1. BiLaO2I2 (space group P4mm), two-dimensional (2D) nanosheet, layer count 2: PBE+D3(BJ) (remark: doubtful) VBM depth below vacuum 6.4 eV
2. ordered Sn0.125Ge0.25Si0.625 (space group Cm): PBE0 (remark: doubtful: it includes the strain energy of another functional's geometry) mixing energy relative to Sn3Si5 and Ge3Si5 in the Cm structure 19.43 meV atom⁻¹
3. ordered InTe0.5Se0.5 (space group R3m), two-dimensional (2D) nanosheet, 1 monolayer: PBE+D3 (remark: doubtful) VBM depth below vacuum 5.6 eV
4. ordered GeS0.5Se0.5 (space group P2_1/m), two-dimensional (2D) nanosheet, layer count 3: rev-vdW-DF2 VBM depth below vacuum 4.9 eV; vs expt.: GeS0.5Se0.5 (alloy, Pnma): ionisation energy 5.6 eV (XPS)